Simulation summary

PET-MAD-S 1.6 (machine-learned potential) predicts that WIrO4 [#65] has a B0 of 257 GPa. MACE-MPA-0 (machine-learned potential) gives ordered Sr2TiTa0.5Nb0.5O6 [#139] a B0 of 172 GPa. EAM (force field) gives NiCu6 [C2/m] a B0 of 146 GPa. GGA-PBE predicts that beta-Si3N4 [P63/m] has a B0 of 234 GPa. Experiment gives it a bulk modulus of 220 GPa (β, ceramic, isotropic polycrystal). SevenNet-l3i5 (machine-learned potential) predicts that Sc4Al3GaO12 [R3] has a B0 of 193 GPa. GGA-PBEsol gives luzonite-type In0.25Ga0.75P a B0 of 79 GPa. PBEsol+D3(BJ)-ATM gives ruthenium (Ru) [#225] a B0 of 359 GPa. Experimentally, Ru (P63/mmc) has a bulk modulus of 320.8 GPa (300 K). r2SCAN+rVV10 gives ordered Ga0.5Al0.5N [#156] a B0 of 207 GPa. EAM (force field) gives Ti2TaW3 [#156] a B0 of 184 GPa. DFT-LDA gives KRbSn2O3 [R-3m] a B0 of 34 GPa. MEAM (force field) gives MnFe5 [P2/m] a B0 of 164 GPa. MACE-MPA-0 (machine-learned potential) predicts that ScInN2 [R-3m] has a B0 of 158 GPa. GGA-PBEsol gives Au2CuSn3 [#164] a B0 of 91 GPa. SevenNet-l3i5 (machine-learned potential) predicts that ordered Mg0.5Zn0.5Sn0.5Ge0.5O3 [#146] has a B0 of 134 GPa. GGA-PBE gives ordered Al0.5Ga0.5H3 [#74] a B0 of 32 GPa. SevenNet-0 (machine-learned potential) predicts that Zr2Ti2CrN5 [#71] has a B0 of 252 GPa. PET-OMat-S (machine-learned potential) predicts that zinc-blende CdS [F-43m] has a B0 of 54 GPa. In the lab, CdS (P63mc) shows a bulk modulus of 62 GPa. DFT-LDA predicts that silver gallium telluride (AgGaTe2) [#122] has a B0 of 55 GPa. In the lab, it shows a bulk modulus of 41.21 GPa (powder). PET-OMat-S (machine-learned potential) gives GaBAl6P8 [#1] a B0 of 86 GPa. rev-vdW-DF2 gives CdI2-type magnesium iodide [#164] a B0 of 18 GPa. PET-OMat-S (machine-learned potential) gives ordered Ga0.75Al0.25As0.5P0.25Sb0.25 [#6] a B0 of 60 GPa. GGA-PBEsol gives ordered Na0.5Li0.5TaO3 [#146] a B0 of 85 GPa. SevenNet-0+D3(BJ) (machine-learned potential) predicts that AuAlSe2 [#31] has a B0 of 34 GPa. PET-OMat-S (machine-learned potential) predicts that Ta2NbC3 [#164] has a B0 of 304 GPa. SevenNet-l3i5+D3(BJ) (machine-learned potential) gives ordered SrSe0.75S0.25 [#221] a B0 of 48 GPa. PET-OMAD-S+D3(BJ) (machine-learned potential) gives Hf2Zr2S5Se3 [Cm] a B0 of 46 GPa. SevenNet-0 (machine-learned potential) predicts that TaW6 [Fmmm] has a B0 of 273 GPa. MACE-MPA-0 (machine-learned potential) predicts that ScTiFe2O6 [R3] (remark: not the ground state) has a B0 of 159 GPa. DFT-LDA predicts that SnSi5 [C2/m] has a B0 of 83 GPa. MACE-MPA-0 (machine-learned potential) gives FeW3Co2Ni2 [#35] a B0 of 249 GPa. DFT-LDA predicts that Ba2TiRuO6 [P4/mmm] has a B0 of 204 GPa. SevenNet-l3i5 (machine-learned potential) gives ordered Si0.75Ge0.25 [#115] a B0 of 86 GPa.